Computed values

LDA gives CuPt-type GaAs0.5Sb0.5 (on the lattice of Al2AsSb) (remark: without LO-TO splitting) an ω_max(Γ) of 254 1/cm.

rigid-ion Morse (force field) gives nickelous oxide (NiO) (Fm-3m, No. 225) (at 5 GPa) (remark: without LO-TO splitting) an ω_max(Γ) of 384 1/cm. When NiO (Fm-3m) is measured, the highest zone-centre phonon is 399 cm⁻¹ (at room temperature, by infrared reflectivity, on a single crystal).